Calculated properties

Within r2SCAN, tetragonal Y3NbRu4 (space group P4/mmm) is found to have a resistivity from phonons at 300 K (in the basal plane) of 5.696 μΩ cm, a resistivity from phonons at 300 K (along c) of 11.05 μΩ cm, an electron-phonon coupling constant λ of 0.143 and an electrons' mean free path at 300 K of 21.69 nm. monoclinic Be2Si2P3Bi (space group C2) was studied in PBEsol, where its lowest optical phonon at the zone centre (negative if imaginary) equals 108.4 cm⁻¹. tetragonal Nb4Mo (space group I4/m) (ε_biax = -1% in the (001) plane) was studied in r2SCAN, where its volume equals 17.3 Å³ per atom. trigonal BaZnO2 (space group P3121) was studied in HSE06, where its lattice constant a equals 5.887 Å, its lattice constant c equals 6.727 Å, its density equals 5.791 g/cm³ and its mean distance to the nearest neighbour equals 2.110 Å. When it is measured, a = 5.927, c = 6.707 Å (diffraction). orthorhombic ScAuOSe (space group Cmme) was studied in MACE-MPA-0 (machine-learned potential) (remark: without LO-TO splitting), where its top optical phonon equals 493 cm⁻¹. Within HSE06, tetragonal CaRhZn5 (space group P4/mmm) is found to have an energy of formation of -0.21 eV per atom. Within PBEsol, tetragonal Tl2MnCl5Br (space group I4mm) (remark: without LO-TO splitting) is found to have a top optical phonon of 344 cm⁻¹. trigonal Y3AgZn2 (space group P-3m1) was studied in PBEsol, where its energy of formation equals -0.35 eV per atom.